First-principles data

compound; space group; system; method; remark; volume [Å³ per atom]; observed
thortveitite-type Sc2Ge2O7; C2/m; at 6 GPa; rigid-ion Morse (force field); -; 12.2; -
SrAuAs; P-6m2; under biaxial strain of +0.8% in the (0001) plane; DFT-r2SCAN; -; 25.1; -
KScIn2Br6; R3; ordering with R3 symmetry, 70% of pairs unlike; DFT-HSE06; -; 37.4; -
Ti4FeAu3; P4/mmm; -; DFT-r2SCAN; -; 15.8; -
PuRu; Pm-3m; under uniaxial strain of +0.8% in the [110] direction; DFT-PBEsol; doubtful; 18.3; unstrained PuRu (Pm-3m): volume 19.03 Å³/atom (diffraction)
antiperovskite Sr3SnO; Pm-3m; under biaxial strain of -1% in the (001) plane; TPSS; -; 27.2; -
SiSn; F-43m; +0.75% biaxial strain in the (111) plane; DFT-PBEsol; -; 27.3; -
KInCl3; R3; -; DFT-HSE06; -; 32.7; -
TiSi3O8; P2/m; -; rigid-ion Morse (force field); -; 8.8; -
ordered Mn3Si1.5Ge0.5; R3m; at p = 6 GPa; DFT-PBEsol; -; 12.1; -
ordered Zn2Si0.5Ge0.5O4; C2/m; -; DFT-r2SCAN; -; 10.1; -
BeHg3SeTe3; Amm2; at p = 3 GPa; PET-OMat-S (machine-learned potential); -; 29.4; -
C12H14N4O2; P2_1/c; at p = 1.5 GPa; PET-OMat-S+D3(BJ) (machine-learned potential); -; 8.2; C12H14N4O2 (P21/c) at ambient pressure: volume 9.33 Å³/atom (288 K, diffraction)
CuAl3P2Te2; P-4m2; -; DFT-r2SCAN; -; 23.7; -
Nb4Al; Fmmm; +0.75% uniaxial strain along [001]; DFT-PBEsol; -; 17.2; -
Cs2K2ZnBi2; R-3m; -; N12; -; 50.5; -
MnCoZrSi2; I-4m2; -; DFT-PBEsol; -; 13.6; -
Ba2TaO4; I4/mmm; -; DFT-HSE06; -; 15.9; -
MgGeZnSe3; P3m1; -; DFT-HSE06; -; 20.6; -
MnP-type rhodium monoarsenide; -; under uniaxial strain of -0.8% in the [001] direction; DFT-PBEsol; -; 15.3; unstrained RhAs (Pnma): volume 15.09 Å³/atom (diffraction)
Mg3NbAu4; P4/mmm; under biaxial strain of -1% in the (001) plane; MS-PBEl; -; 17.2; -
Ba2SrZr3O9; Cmm2; -; SevenNet-l3i5 (machine-learned potential); -; 15.2; -
HfCuIr2Co2Al2; P-4m2; -; DFT-PBEsol; -; 13.2; -
Nb2Co3; I4/mmm; -; PET-OMat-S (machine-learned potential); -; 13.8; -
Rb2PbBr4; C2/m; -; DFT-r2SCAN; -; 37.5; -
Au2CO3; P2_1/m; -; DFT-PBEsol; -; 13.6; -
C3H9Br2IS; C2/c; at p = 2 GPa; DFT-PBEsol; -; 12.7; C3H9Br2IS (C2/c) at ambient pressure: volume 15.46 Å³/atom (293 K, diffraction)
AgZnGaS3; Cm; -; DFT-PBEsol; -; 20.4; -
SnSc6Te10; R-3m; +1.5% biaxial strain in the (0001) plane; rVV10; -; 31.7; -
Cr3Mn4; I4/mmm; -; PET-OMat-S (machine-learned potential); -; 11.3; -
In2Sn; Fm-3m; -; DFT-PBEsol; -; 29.6; -
V3Cr3Ge2; R32; -; PET-OMat-S (machine-learned potential); -; 12.7; -